[r²SCAN+D3(BJ)] HfSnS2Se2 (P-3m1), -1% biaxial strain in the (0001) plane: unit-cell parameter a = 3.666 angstrom, c = 12.17 angstrom, ρ = 6.087 g cm⁻³, ⟨dNN⟩ = 2.608 angstrom, shortest S–neighbor distance in the first coordination shell = 2.571 angstrom, longest center-to-vertex distance in the S coordination polyhedron = 2.571 angstrom
[r2SCAN meta-GGA] Cu2In (Fd-3m): unit-cell parameter a = 7.056 angstrom, ρ = 9.148 g cm⁻³, ⟨dNN⟩ = 2.638 angstrom, d_min(Cu–any atom) = 2.495 angstrom
[r2SCAN meta-GGA] Ba2ScO3 (Immm): unit-cell parameter a = 3.849 angstrom, lattice parameter b = 4.184 angstrom, c = 13.75 angstrom, ρ = 5.513 g cm⁻³, ⟨dNN⟩ = 2.299 angstrom, shortest Ba–neighbor distance in the first coordination shell = 2.712 angstrom
[r2SCAN meta-GGA] CaZrGeO5 (C2/c), -1.6% (001) biaxial strain: unit-cell parameter a = 6.732 angstrom, lattice parameter b = 9.001 angstrom, c = 7.486 angstrom, ρ = 4.486 g cm⁻³, ⟨dNN⟩ = 1.878 angstrom, shortest Ge–neighbor distance in the first coordination shell = 1.750 angstrom
[HSE06+D3] YHBrI (P6_3mc): unit-cell parameter a = 3.898 angstrom, c = 15.09 angstrom, ρ = 4.962 g cm⁻³, ⟨dNN⟩ = 2.625 angstrom, shortest I–neighbor distance in the first coordination shell = 3.075 angstrom, longest center-to-vertex distance in the I coordination polyhedron = 3.098 angstrom
[HSE06 hybrid DFT] ordered Ba0.5Ca0.5Se (P6_3/mmc): unit-cell parameter a = 4.384 angstrom, c = 14.83 angstrom, ρ = 4.513 g cm⁻³, ⟨dNN⟩ = 3.082 angstrom
[r2SCAN meta-GGA] In3Sb2 (P-3m1): unit-cell parameter a = 4.923 angstrom, c = 7.394 angstrom, ρ = 6.290 g cm⁻³, ⟨dNN⟩ = 3.054 angstrom
[r2SCAN meta-GGA] Ba2In2O5 (I-42m): unit-cell parameter a = 5.811 angstrom, c = 9.267 angstrom, ρ = 6.202 g cm⁻³, ⟨dNN⟩ = 2.188 angstrom, average distance from In to its 5 nearest neighbors = 2.147 angstrom
[HSE06 hybrid DFT] AgCuGa2O4 (P-6m2): unit-cell parameter a = 2.989 angstrom, c = 11.90 angstrom, ρ = 6.761 g cm⁻³, ⟨dNN⟩ = 1.954 angstrom, shortest Ga–neighbor distance in the first coordination shell = 1.994 angstrom, longest center-to-vertex distance in the Ga coordination polyhedron = 1.995 angstrom
[r²SCAN+D3(BJ)] ordered Ta3Te1.5S0.5 (Amm2): unit-cell parameter a = 4.822 angstrom, lattice parameter b = 4.826 angstrom, c = 18.36 angstrom, ρ = 11.66 g cm⁻³, ⟨dNN⟩ = 2.743 angstrom, shortest S–neighbor distance in the first coordination shell = 2.558 angstrom
[r2SCAN meta-GGA] Rh3NiGa2 (P-3m1): unit-cell parameter a = 4.206 angstrom, c = 5.152 angstrom, ρ = 10.66 g cm⁻³, ⟨dNN⟩ = 2.541 angstrom, shortest Ni–neighbor distance in the first coordination shell = 2.576 angstrom, longest center-to-vertex distance in the Ni coordination polyhedron = 2.935 angstrom
[r2SCAN meta-GGA] Hf2N2Se (P-3m1): unit-cell parameter a = 3.601 angstrom, c = 6.614 angstrom, ρ = 10.37 g cm⁻³, ⟨dNN⟩ = 2.277 angstrom
[DFT (PBEsol)] Au2Ga2SSe3 (C2): unit-cell parameter a = 12.21 angstrom, lattice parameter b = 5.842 angstrom, c = 5.775 angstrom, ρ = 7.303 g cm⁻³, ⟨dNN⟩ = 2.387 angstrom, β (conventional cell) = 117.6 °
[r²SCAN+D3(BJ)] P2Se (P21/m), +0.75% biaxial strain in the (001) plane: unit-cell parameter a = 5.324 angstrom, lattice parameter b = 3.402 angstrom, c = 7.406 angstrom, ρ = 3.664 g cm⁻³, ⟨dNN⟩ = 2.273 angstrom, shortest Se–neighbor distance in the first coordination shell = 2.320 angstrom
[r2SCAN meta-GGA] AgZrPO5 (C2/c): unit-cell parameter a = 7.148 angstrom, lattice parameter b = 8.741 angstrom, c = 7.640 angstrom, ρ = 4.837 g cm⁻³, ⟨dNN⟩ = 1.743 angstrom, β (conventional cell) = 116.9 °
[DFT (PBEsol)] Cu4ZnAl (C2/m), -0.75% biaxial strain in the (100) plane: unit-cell parameter a = 8.330 angstrom, lattice parameter b = 3.452 angstrom, c = 5.291 angstrom, ρ = 7.983 g cm⁻³, ⟨dNN⟩ = 2.535 angstrom, shortest Zn–neighbor distance in the first coordination shell = 2.539 angstrom
[HSE06 hybrid DFT] Ga2Al3P4As (Imm2), at 8 GPa: unit-cell parameter a = 3.798 angstrom, lattice parameter b = 3.799 angstrom, c = 26.83 angstrom, ρ = 3.596 g cm⁻³, ⟨dNN⟩ = 2.319 angstrom, shortest P–neighbor distance in the first coordination shell = 2.312 angstrom
[r2SCAN meta-GGA] KF2 (R-3m): unit-cell parameter a = 4.313 angstrom, c = 23.45 angstrom, ρ = 2.034 g cm⁻³, ⟨dNN⟩ = 2.093 angstrom
[r2SCAN meta-GGA] In3Al3NP5 (P3m1), at 4.5 GPa: unit-cell parameter a = 3.851 angstrom, c = 18.98 angstrom, ρ = 4.047 g cm⁻³, ⟨dNN⟩ = 2.305 angstrom, shortest P–neighbor distance in the first coordination shell = 2.315 angstrom, longest center-to-vertex distance in the P coordination polyhedron = 2.523 angstrom
[r2SCAN meta-GGA] SrRhSn (P4/nmm), ε_[110] = +1%, uniaxial: unit-cell parameter a = 4.566 angstrom, c = 7.468 angstrom, ρ = 6.597 g cm⁻³, ⟨dNN⟩ = 2.879 angstrom, shortest Sr–neighbor distance in the first coordination shell = 3.270 angstrom, longest center-to-vertex distance in the Sr coordination polyhedron = 3.378 angstrom
[HSE06 hybrid DFT] chalcopyrite CuGaTe2 (I-42d), -0.75% uniaxial strain along [001]: unit-cell parameter a = 6.079 angstrom, c = 11.94 angstrom, ρ = 5.847 g cm⁻³, ⟨dNN⟩ = 2.606 angstrom, shortest Te–neighbor distance in the first coordination shell = 2.594 angstrom, longest center-to-vertex distance in the Te coordination polyhedron = 2.640 angstrom [observed: unstrained CuGaTe2 (I-42d): a = 5.99, c = 11.91 Å (experimental value quoted from Hahn et al.); unstrained CuGaTe2 (chalcopyrite, I-42d): density = 5.95 g/cm³ (298 K)]
[r2SCAN meta-GGA] Al6P5As (P-4m2), ε_[001] = -0.8%, uniaxial: unit-cell parameter a = 3.905 angstrom, c = 16.37 angstrom, ρ = 2.605 g cm⁻³, ⟨dNN⟩ = 2.377 angstrom, shortest As–neighbor distance in the first coordination shell = 2.429 angstrom, longest center-to-vertex distance in the As coordination polyhedron = 2.429 angstrom
[r2SCAN meta-GGA] Ag4SnBi (F-43m): unit-cell parameter a = 7.982 angstrom, ρ = 9.916 g cm⁻³, ⟨dNN⟩ = 2.982 angstrom
[r2SCAN meta-GGA] In4N2PAs (Pmm2): unit-cell parameter a = 3.890 angstrom, lattice parameter b = 7.799 angstrom, c = 5.473 angstrom, ρ = 5.932 g cm⁻³, ⟨dNN⟩ = 2.317 angstrom
[r2SCAN meta-GGA] CsK3H4 (I4/mmm), +1.6% biaxial strain in the (001) plane: unit-cell parameter a = 6.011 angstrom, c = 11.61 angstrom, ρ = 2.013 g cm⁻³, ⟨dNN⟩ = 2.842 angstrom, shortest Cs–neighbor distance in the first coordination shell = 3.005 angstrom, longest center-to-vertex distance in the Cs coordination polyhedron = 3.097 angstrom
[r2SCAN meta-GGA] PtCoO2 (R-3m), +3% (10-10) biaxial strain: unit-cell parameter a = 2.797 angstrom, c = 18.32 angstrom, ρ = 11.19 g cm⁻³, ⟨dNN⟩ = 1.939 angstrom, shortest Co–neighbor distance in the first coordination shell = 1.901 angstrom, longest center-to-vertex distance in the Co coordination polyhedron = 1.928 angstrom [observed: unstrained PtCoO2 (delafossite, R-3m): a = 2.823, c = 17.808 Å (hexagonal setting, powder XRD)]
[r2SCAN meta-GGA] Mg5ZnO6 (P-4m2), at 3 GPa: unit-cell parameter a = 5.524 angstrom, c = 5.515 angstrom, ρ = 2.791 g cm⁻³, ⟨dNN⟩ = 1.948 angstrom, shortest Zn–neighbor distance in the first coordination shell = 1.971 angstrom, longest center-to-vertex distance in the Zn coordination polyhedron = 1.971 angstrom
[r2SCAN meta-GGA] Na2MgZrSe4 (P2/m), -0.5% (010) biaxial strain: unit-cell parameter a = 6.786 angstrom, lattice parameter b = 3.946 angstrom, c = 7.199 angstrom, ρ = 4.330 g cm⁻³, ⟨dNN⟩ = 2.765 angstrom, shortest Se–neighbor distance in the first coordination shell = 2.681 angstrom
[r2SCAN meta-GGA] KSO4 (P-1): unit-cell parameter a = 5.096 angstrom, lattice parameter b = 5.518 angstrom, c = 7.045 angstrom, ρ = 2.473 g cm⁻³, ⟨dNN⟩ = 1.668 angstrom, average distance from S to its 3 nearest neighbors = 1.446 angstrom [observed: a = 5.115 Å (single crystal, single-crystal X-ray diffraction, on the paper's own axes), density = 2480 kg/m³ (298 K)]
[r2SCAN meta-GGA] Ga2AlN2P (P3m1): unit-cell parameter a = 3.361 angstrom, c = 8.456 angstrom, ρ = 4.524 g cm⁻³, ⟨dNN⟩ = 2.015 angstrom, shortest Ga–neighbor distance in the first coordination shell = 1.954 angstrom, longest center-to-vertex distance in the Ga coordination polyhedron = 2.024 angstrom
[r2SCAN meta-GGA] SnCd4Se5 (I-4): unit-cell parameter a = 9.860 angstrom, c = 6.283 angstrom, ρ = 5.237 g cm⁻³, ⟨dNN⟩ = 2.685 angstrom, shortest Se–neighbor distance in the first coordination shell = 2.661 angstrom, longest center-to-vertex distance in the Se coordination polyhedron = 2.895 angstrom
[r2SCAN meta-GGA] AuAlS2 (R-3m): unit-cell parameter a = 3.541 angstrom, c = 21.43 angstrom, ρ = 6.168 g cm⁻³, ⟨dNN⟩ = 2.327 angstrom